Crystal, Space group, Case, Functional, Remark, Theoretical band gap E_g [eV], experiment
tetragonal Ba2PbHfO6, #123, -, WC, -, 1.22, -
hexagonal Ni4InSi, #187, -, revTPSS, -, 0.00, -
rhombohedral InGaAs2, #160, constrained to the InGaP2 lattice, TPSS, -, 0.23, "unstrained Ga0.5In0.5As (alloy, F-43m): band gap = 0.75 eV"
PbGa2O4, Cc, -, PBE0@PBE, -, 5.49, -
orthorhombic PbZnSeTe, #25, -, hybrid DFT (HSE06), doubtful: so small a gap may close between the k-points, 0.08, -
tetragonal MnCo4Ni3, #115, +2% axial strain in the [001] direction, revTPSS, -, 0.00, -
HfN, Fm-3m, on the lattice of TiN, WC, -, 0.00, -
cubic Ba2ZrSnO6, #225, at 5 GPa, rSCAN, -, 4.83, "BaZr0.5Sn0.5O3 (alloy, Pm-3m) at ambient pressure: band gap = 4.2 eV (UV-vis diffuse reflectance at room temperature)"
orthorhombic Na5LiS6, #38, -0.75% (001) biaxial strain, DFT-LDA, -, 0.54, -
monoclinic PbSr3F8, #12, -, HSE06@PBE, -, 6.41, -
rhombohedral GeSb2S4, #160, constrained to the GeSb2Se4 lattice, DFT-LDA, -, 0.00, -
L12 Pt3Sn, -, at 6 GPa, LDA (VWN), -, 0.00, -
orthorhombic TaMo3S8, #44, +1.5% (010) biaxial strain, DFT-LDA, -, 0.00, -
hexagonal BaZrSe3, P63/mmc, at 3 GPa, DFT (PBEsol), -, 0.00, -
cubic Ba2BiTaO6, Fm-3m, "+3% uniaxial strain along [111], other dimensions held", HSE06@PBE, -, 3.65, "Ba2BiTaO6 (R-3): band gap = 3.2 eV (film, 40 nm, optical absorption)"
Na2HgI4, I-4, on the lattice of Ag2HgI4, DFT (PBE), -, 2.20, -